compound & symmetry & case & theory & result & measured \\
\hline
trigonal Bi5SbTe6 & P3m1 & neutral missing tellurium atom (site 6 of 6), supercell size: 36 atoms & r²SCAN+D3(BJ) & theoretical energy separation between the highest filled and lowest empty states 0.104 eV & - \\
sphalerite (ZnS) & - & (110) surface, 5.8 Å thick film & PBEsol+D3 & valence band maximum below the vacuum level 6.0 eV & ionisation energy = 7.5 eV ((110) face, photoemission) \\